First-principles data

compound  space group  case  functional  remark  computed band gap [eV]  expt.
CsCl-type BeNi(110) surface  -  5.5 Å thick  r2SCAN  -  0.00  -
monoclinic In2GaTe2S2  Pm  -  HSE06  -  0.00  -
monoclinic Zr4PtPd3Si3Ge  Pm  -  HSE06  -  0.00  -
orthorhombic Ge2NBr  Pmn2_1  -  r2SCAN  -  1.11  -
fergusonite yttrium niobate(010) surface  C2/c  16.4 Å thick  PBE  -  3.27  bulk YNbO4 (monoclinic fergusonite, C2/c): band gap = 4.55 eV (powder, UV-vis diffuse reflectance)
AlGa3P4  P-43m  -  PBEsol  -  1.48  -
TaB  -  (001) film, about 8 Å thick, with Nb for the outermost Ta  PBEsol  -  0.00  -
orthorhombic zinc germanium nitride(100) surface  Pna2_1  13.6 Å thick  PBE  -  1.13  bulk ZnGeN2 (orthorhombic, Pna21): band gap = 3.3 eV
orthorhombic WCrO6  Amm2  -  PBEsol  doubtful  1.29  -
monoclinic Pb6S3SeTe2(110) surface  P2/m  11.5 Å thick  r2SCAN  -  0.74  -
m-hafnium oxide(001) surface  -  7.9 Å thick  LDA  -  4.10  bulk HfO2 (monoclinic, P21/c): band gap = 5.7 eV
rhombohedral zinc silicon nitride  R3m  -  PBE  -  0.64  -
tetragonal yttrium tetraboride(100) surface  P4/mbm  10.6 Å thick  r2SCAN  -  0.00  bulk YB4 (tetragonal, P4/mbm): band gap = 0 eV (a metal, no gap)
cubic SiGe3C4  P-43m  -  GW (G0W0@PBE)  -  2.41  -
Ca2MgP2O8  R-3m  -  HSEsol  -  6.66  -
MoB  I41/amd  -  r2SCAN  -  0.00  band gap = 0 eV (α, metallic, no gap)
monoclinic GaAl2P3  Cc  -  optB88-vdW  -  1.69  -
monoclinic TiGe2O6  C2  -  PBEsol  -  3.97  -
rhombohedral Ga3P3H2  R3m  -  LDA  -  1.36  -
3C-silicon carbide(110) surface  -  20.1 Å film with H-terminated surfaces  PBE  -  1.54  bulk SiC (beta, F-43m): band gap = 2.4 eV
trigonal antimony trisulfide  P-3m1  -  rev-vdW-DF2  -  0.34  Sb2S3 (Pnma): band gap = 1.7 eV (0 K)
tetragonal aluminum vanadate  I-4m2  -  GLLB-SC  -  1.47  -
hexagonal Al4P2S3  P-6m2  -  vdW-DF-cx  -  0.00  -
tetragonal B2PN  P-4m2  -  GW (G0W0@PBE)  -  1.32  -